| Crystal | Symmetry | Case | experiment | Method | Volume per atom [Å^3/atom] |
|---|---|---|---|---|---|
| Ba2Al7Si | P-4m2 | - | - | DFT (PBEsol) | 22.6 |
| BaCaLa2Ir | P4/mmm | - | - | PET-OMAD-S (machine-learned potential) | 36.7 |
| CS14 | R-3m | at p = 4.5 GPa | CS14 (R-3m) at ambient pressure: volume = 25.30 Å³/atom (diffraction) | vdW-DF-cx | 20.2 |
| NaAlAsH | P63mc | at p = 6 GPa | - | PBE0 | 16.4 |
| CaNiGeSi2 | I4mm | - | - | HISS | 16.3 |
| Fe3Al2Sn | P-3m1 | - | - | WC | 12.6 |
| Sr2Au | Pnnm | +1.2% isotropic strain within the (010) plane | - | DFT (r2SCAN) | 42.1 |
| BaZrP2O8 | P-3m1 | - | - | r2SCANh+SOC | 15.1 |
| Sn3SSe5 | P3m1 | - | - | r2SCAN+rVV10 | 25.8 |
| MgHgZn2Se4 | P-4m2 | -1.5% isotropic strain within the (001) plane | - | hybrid DFT (HSE06) | 25.2 |
| OsSi4Sb4 | P1 | - | - | DFT (PBEsol) | 22.6 |
| RhCu2Al | P4/mmm | - | - | DFT (PBEsol) | 12.4 |
| SnSb3 | R-3m | - | - | DFT (PBEsol) | 29.0 |
| Cs2KRuH6 | Fm-3m | - | - | hybrid DFT (HSE06) | 17.8 |
| indium antimonate | F-43m | - | - | DFT (r2SCAN) | 29.2 |
| CaMg3Se4 | Cm | at 2 GPa | - | TM | 25.0 |